Formula	Space group	Theory	Enthalpy of formation [eV/atom]	observed
Sc2MgAg	P4mm, tetragonal	r²SCAN	-0.13	-
RbPO3	Cmcm	r²SCAN	-2.38	RbPO3 (P21/c): formation enthalpy = -1237 kJ/mol, or -2.565 eV/atom (298.15 K, National Bureau of Standards evaluation of decomposition pressures)
BiZnFeO5	P2_1/c, monoclinic	r2SCAN+U	-1.31	-
CaLa2Sn2	P4/mbm, tetragonal	r²SCAN	-0.88	-
BaCa2CdS4	Cmcm, orthorhombic	r2SCAN+rVV10	-2.00	-
Ni4Pd2O9	P-3c1	r2SCAN+U	-0.87	-
Cs2NpO2Br4	C2/m	r2SCAN+U	-2.13	-
Cs3BaMg2Br9	P-3m1, trigonal	r2SCAN+rVV10	-2.00	-
RbCeZn2Br8	R-3, rhombohedral	r2SCAN+U	-1.58	-
Tl3UGe2Te6	C2/m, monoclinic	r2SCAN+rVV10	-0.40	-
RbCdMoF6	Imma	r2SCAN+U	-2.74	-
RhIr2Al3	P4/mmm	r²SCAN	-1.08	-